First-principles data

[r2SCAN] MgAl2GeO6 (P-3m1), -0.8% biaxial strain in the (0001) plane: computed minimum direct energy gap = 0.763 eV
[PET-OMAD-S (machine-learned potential)] Li2AlGaSe4 (I-4): softest optical mode frequency at q = 0 (negative if unstable) = 69.25 1/cm
[v2-sregTM] orthorhombic MnB4 (manganese boride) (Pnnm, No. 58): mean density of states in a window of roughly ±0.2 eV centred on E_F = 0.134 states/eV per atom, spin polarization near the Fermi level = -25.86 %, maximum spin magnetic moment on a single atom = 0.616 μB
[LDA] tetragonal CrS2 (chromium sulfide) (I-42d, No. 122): net magnetic moment μ = 0.64 μ_B/atom
[rVV10] monoclinic C5FeO5 (C2/c, No. 15), P = 2 GPa: cell volume per atom = 13.5 Å3/atom [measured: C5FeO5 (C2/c) at ambient pressure: volume 16.01 Å³/atom (diffraction)]
[PET-OMat-S+D3(BJ) (machine-learned potential)] Sc5GaN6 (P4/mmm): cell volume per atom = 11.0 Å3/atom
[HSE06] monoclinic Rb2Na2Pb4SbAs3 (Cm, No. 8), +2% (001) biaxial strain: computed minimum direct energy gap = 0.891 eV, reciprocal of the direction-averaged inverse hole effective mass = 0.385 mₑ, strain energy = 3.453 meV/atom, mean in-plane normal stress in the tension-positive convention = 0.792 GPa
[LDA] RbAuF6 (R-3m) (remark: doubtful: it includes the strain energy of another functional's geometry): ΔE_f = -1.58 eV atom⁻¹
[PBEsol] triclinic CuMnO2 (copper manganese oxide) (P-1, No. 2), uniaxially strained by -2% along [100]: net magnetic moment μ = 0.00 μ_B/atom
[LDA (VWN)] TiNbAl6 (Cmme), at 2 GPa: mean density of states in a window of roughly ±0.4 eV centred on E_F = 0.313 states/eV per atom
[GFN1-xTB (tight binding)] cubic Cu4I3Cl (P-43m, No. 215): CBM effective mass = 0.22 mₑ
[vdW-DF3-opt2] trigonal GeSi10C5 (P3m1, No. 156), P = 12 GPa: mean density of states in a window of roughly ±0.4 eV centred on E_F = 0.256 states/eV per atom
[PBEsol] CoPd3 (R-3m), at 15 GPa: net magnetic moment μ = 0.71 μ_B/atom [measured: CoPd3 (alloy, Fm-3m) at ambient pressure: saturation moment per atom 0.85 μB (magnetic induction)]
[PBEsol] hexagonal intermetallic Hf4Al3 (P6/mmm, No. 191), +4.5% (0001) biaxial strain: cell volume per atom = 19.9 Å3/atom
[rVV10] triclinic Pb4H6Cl10Si4 (P-1, No. 2), P = 4.5 GPa: computed band gap E_g = 1.26 eV
[PET-MAD-S 1.6 (machine-learned potential)] trigonal Hf6N6TeS2 (P-31m, No. 162) (remark: without LO-TO splitting): ω_max(Γ) = 669 1/cm
[r2SCAN+rVV10] BaSr2Ca3O6 (C2): CBM effective mass = 0.47 mₑ
[r2SCAN] orthorhombic intermetallic AgAu5In2 (Pmm2, No. 25): ρ_calc = 14.89 g/cm^3, nearest-neighbor distance averaged over all atoms = 2.906 angstrom, lattice constant a = 4.705 angstrom, b = 6.059 angstrom, length of lattice vector c = 5.172 angstrom, average Ag-site bond length (12 nearest neighbors) = 2.965 angstrom
[rSCAN] NbRh4Al5 (P4/mmm) (remark: doubtful: it includes the strain energy of another functional's geometry): ΔE_f = -1.00 eV atom⁻¹
[r2SCANh] orthorhombic KCO2H (Cmcm, No. 63), -2% (100) biaxial strain (remark: doubtful: the result may owe much to the strain of another method's geometry): strong-absorption onset (α = 10 μm⁻¹) = 7.044 eV
[LAK] triclinic PSeSN3Cl2 (P-1, No. 2), lattice parameters set to VSeSN3Cl2 values: computed minimum direct energy gap = 0.589 eV
[SevenNet-l3i5 (machine-learned potential)] monoclinic CuCdAlSe3 (copper cadmium aluminum selenide) (Cm, No. 8): ΔE_f = -0.62 eV atom⁻¹
[r2SCAN+rVV10] tetragonal intermetallic MgHfZn (P4/nmm, No. 129): cell volume per atom = 18.9 Å3/atom
[HSE06@PBE] hexagonal SiP2O7 (P6_3/m, No. 176), -1% (0001) biaxial strain: computed band gap E_g = 8.20 eV